Calculated properties

Task: estimate the MACE-MPA-0 (machine-learned potential) result for TiCr2S4 (C2/m, No. 12).
Answer: volume 17.1 A^3/atom

Task: estimate the PET-MAD-S 1.6 (machine-learned potential) result for SnSiO4 (Cmmm, No. 65).
Answer: volume 9.9 A^3/atom

Task: estimate the PBE result for pyrite-type NiS2.
Answer: volume 14.8 A^3/atom
Experiment gives it a volume of 15.33 Å³/atom (diffraction).

Q: What does r2SCAN give for rock-salt GeC (Fm-3m)?
A: The volume is 10.3 A^3/atom.

Task: estimate the PET-OMAD-S (machine-learned potential) result for ZnCdAl4Se8 (C2).
Answer: volume 24.4 A^3/atom

Task: estimate the PBEsol result for CdZn2Mg3Te6 (P31m, No. 157).
Answer: volume 31.6 A^3/atom

Task: estimate the r2SCAN result for Pb2TeS (P4/mmm, No. 123).
Answer: volume 30.9 A^3/atom

Task: estimate the r2SCAN result for NaCl-type SnSe.
Answer: volume 27.1 A^3/atom
As measured, it has a volume of 27.27 Å³/atom (diffraction).

Task: estimate the PBEsol result for GaAlAs2 (P4/mmm, No. 123).
Answer: volume 18.4 A^3/atom

Task: estimate the MACE-MPA-0 (machine-learned potential) result for IrRu (P4/mmm, No. 123).
Answer: volume 14.2 A^3/atom

Task: estimate the PBEsol result for α-GeTe (R3m).
Answer: volume 26.1 A^3/atom
When GeTe (Fm-3m) is measured, the volume is 26.81 Å³/atom (diffraction).

Task: estimate the non-SCC DFTB (tight binding) result for orthorhombic tridymite (SiO2) (C2221, No. 20).
Answer: volume 13.9 A^3/atom
As measured, it has a volume of 15.08 Å³/atom (diffraction).

Q: What does rev-vdW-DF2 give for TiS2 (P63/mmc, No. 194)?
A: The volume is 19.0 A^3/atom.
When TiS2 (C2/m) is measured, the volume is 39.12 Å³/atom (diffraction).

Q: What does PBEsol give for ZnPtSi2 (P-3m1, No. 164)?
A: The volume is 16.4 A^3/atom.

Task: estimate the MACE-MPA-0 (machine-learned potential) result for PaO2 (Fm-3m, No. 225).
Answer: volume 13.7 A^3/atom
In the lab, it shows a volume of 14.00 Å³/atom (diffraction).

Task: estimate the r2SCAN result for GeSi2C2Sn (I-4m2, No. 119).
Answer: volume 15.4 A^3/atom

Q: What does SevenNet-0 (machine-learned potential) give for W6Ta (C2/m, No. 12)?
A: The volume is 16.4 A^3/atom.

Q: What does PBE give for CoVSi (F-43m, No. 216)?
A: The volume is 13.2 A^3/atom.
In experiments on CoVSi (Pnma), the volume is 12.23 Å³/atom (293 K, diffraction).

Q: What does LDA give for PbPd2Ge (Pmn21, No. 31)?
A: The volume is 17.8 A^3/atom.

Q: What does PBE give for Sn3HfO8 (C2/m, No. 12)?
A: The volume is 12.8 A^3/atom.

Task: estimate the LDA result for InGaO3 (R32).
Answer: volume 10.9 A^3/atom
As measured, InGaO3 (P63/mmc) has a volume of 11.42 Å³/atom (diffraction).

Task: estimate the LDA result for tetragonal WMgSr2O6.
Answer: volume 11.9 A^3/atom

Q: What does PBEsol give for ScGe2NbO8 (I-4m2, No. 119)?
A: The volume is 11.2 A^3/atom.

Task: estimate the SevenNet-0 (machine-learned potential) result for hexagonal ZnTe (P63mc, No. 186).
Answer: volume 29.6 A^3/atom
As measured, ZnTe (P63mc) has a volume of 27.59 Å³/atom (diffraction).

Task: estimate the PBE result for Hf3Rh3Si2Ge (P-6).
Answer: volume 16.1 A^3/atom

Q: What does r2SCAN give for SnIn (Pm-3m, No. 221)?
A: The volume is 26.7 A^3/atom.

Task: estimate the GFN1-xTB (tight binding) result for SiGe (Cm).
Answer: volume 23.1 A^3/atom

Q: What does rVV10 give for ZnMnCl4 (C2/m, No. 12)?
A: The volume is 22.2 A^3/atom.

Task: estimate the PBEsol result for Hg2CdSe3 (P3m1, No. 156).
Answer: volume 28.8 A^3/atom

Q: What does PBE+D3(BJ) give for Zn2GeP2Cl2 (C2, No. 5)?
A: The volume is 22.2 A^3/atom.

Q: What does PBEsol give for TiGeSi2N4O2 (P1, No. 1)?
A: The volume is 13.3 A^3/atom.

Q: What does PBE give for Al7Mg (P-6m2, No. 187)?
A: The volume is 17.3 A^3/atom.